| Formula | Space group | Case | experimental value | Functional | Remark | Result |
|---|---|---|---|---|---|---|
| Sn3SSeTe | Cm | on the lattice of Ge3SSeTe | - | PBE | - | calculated bandgap 0.00 eV |
| GeO₂ | #181 | on the lattice of TiO2 | unstrained GeO2 (P42/mnm): static permittivity 14.5 (single crystal, in the basal plane, infrared reflectance) | PBEsol | - | total (electronic + ionic) dielectric constant 7.0 |
| HgZnSiS4 | I-4 | on the lattice of HgZnSiSe4 | - | PW91 | - | calculated direct band gap 1.512 eV |
| Gd₆PtAg₁₂Al₄ | #229 | - | - | PBE+U | - | formation energy -0.36 eV atom⁻¹ |
| AgCuS | #63 | +3% biaxial strain in the (001) plane | - | PBEsol | doubtful: it relaxed to a cell whose proportions differ from the given one's by over 8% | lowest zone-center optical phonon frequency (negative if imaginary) 28.27 cm^-1 |
| AgCu2Al | P3m1 | at 2.5 GPa | - | PBEsol | - | relative volume change -1.743 % |
| Co4GeSi | Pmc21 | no spin | - | LDA (VWN) | - | electronic DOS in a window of about ±0.4 eV centered on the Fermi energy 1.089 states/eV per atom |
| CrFeAs₂ | #26 | - | - | PBE | doubtful | formation energy -0.18 eV atom⁻¹ |